[HSE03] SnSiP₂ (I4̄2d, no. 122): calculated band gap = 0.00 eV
[DFT (LDA)] Mg₃HgO₄ (P3m1, no. 156): calculated band gap = 0.23 eV
[mBJ] MgOF (C2/m): calculated band gap = 6.58 eV
[DD-RSH-CAM] RbKMg2P2 (P4mm): calculated band gap = 2.57 eV
[DD-RSH-CAM] Rb2MgSnSe4 (I-4): calculated band gap = 3.57 eV
[DFT-r2SCAN] Cd5Se3Te2 (Imm2), -0.8% biaxial strain in the (010) plane: calculated band gap = 0.90 eV [experimental value: CdSe0.6Te0.4 (hexagonal, P63mc): band gap = 1.55 eV (film, optical absorption)]
[v2-sregTM] WGe₂ (tungsten digermanide) (I4/mmm, no. 139), uniaxially strained by -0.5% along [110]: calculated band gap = 0.00 eV
[DFT-HSE06] AuCoO₂ (R3̄m, no. 166): calculated band gap = 1.39 eV
[r²SCAN0] Na₂SiSeO₆ (R3, no. 146), (112̄0)-plane biaxial strain: +0.75%: calculated band gap = 6.52 eV
[DFT-HSE06] Pb₂HgS₂Se (P1, no. 1): calculated band gap = 1.17 eV
[MS1] ZrPbO₄ (I4₁md, no. 109): calculated band gap = 1.04 eV
[DFT-HSE06] MgCd2Zn3Te6 (P3m1): calculated band gap = 1.76 eV
[r²SCAN-L] NbWSiC₃ (P3m1, no. 156), (101̄0)-plane biaxial strain: -1.6%: calculated band gap = 0.00 eV
[DSH] B₄PAsSb₂ (R3m, no. 160), uniaxially strained by +0.5% along [112̄0]: calculated band gap = 1.04 eV
[DFT-HSE06] B₅P₃NSb (R3m, no. 160): calculated band gap = 0.00 eV
[HSE03] Rb₂CrF₅ (P4/mmm, no. 123), (001)-plane biaxial strain: +4.5%: calculated band gap = 4.91 eV
[DFT-HSE06] Nb5Pb (Cmmm): calculated band gap = 0.00 eV
[DFT-PBEsol] BaIr₂Cu (R3m, no. 160), -3.6% equibiaxial strain in (0001), other strain components zero: calculated band gap = 0.00 eV
[HISS+SOC] Rb₂Ag₂HfS₄ (C222, no. 21): calculated band gap = 3.20 eV
[DFT-HSE06] GaAl2P2As (Imm2): calculated band gap = 2.14 eV
[PBEsol+U] Zn2SnSe4 (P-42m): calculated band gap = 0.33 eV
[LAK] Ga₃Al₂PAs₄ (R3m, no. 160): calculated band gap = 1.88 eV
[HISS] Sc₂CF₂ (R3̄m, no. 166), +2.25% equibiaxial strain in (0001), other strain components zero: calculated band gap = 2.42 eV
[DFT-HSE06] Cd₂Zn₂S₃Te (R3m, no. 160), (0001)-plane biaxial strain: -1%: calculated band gap = 0.44 eV
[rMGGAC] alpha-lead(II) oxide (P4/nmm, no. 129), uniaxially strained by -3% along [001]: calculated band gap = 1.37 eV [experimental value: PbO (P4/nmm): band gap = 1.94 eV (an indirect gap, at 300 K, by optical absorption, on a single crystal)]
[DFT-r2SCAN] Co₂N (dicobalt nitride) (Pnnm, no. 58), (001)-plane biaxial strain: +1.6%: calculated band gap = 0.00 eV
[HSE12s+SOC] W8NbMo (P-1): calculated band gap = 0.00 eV
[DFT-r2SCAN] MgCdS₂ (R3m, no. 160), at p = 1.5 GPa: calculated band gap = 2.49 eV
[HISS+SOC] ZrSi₂ (zirconium disilicide) (P6₄22, no. 181): calculated band gap = 0.00 eV [experimental value: ZrSi2 (phase not stated): band gap = 0 eV (metallic, no gap)]
[DFT-HSE06] NiAu2 (I4/mmm): calculated band gap = 0.00 eV
[DFT-HSE06] Ca₂V₂O₇ (calcium pyrovanadate) (P1̄, no. 2), +3% strain along the [010] axis, no transverse cell relaxation: calculated band gap = 4.50 eV [experimental value: unstrained Ca2V2O7 (P-1): band gap = 2.67 eV (powder, UV-visible absorption edge)]
[DFT (LDA)] NaSnBr₃ (sodium tin bromide) (Cmc2₁, no. 36): calculated band gap = 2.00 eV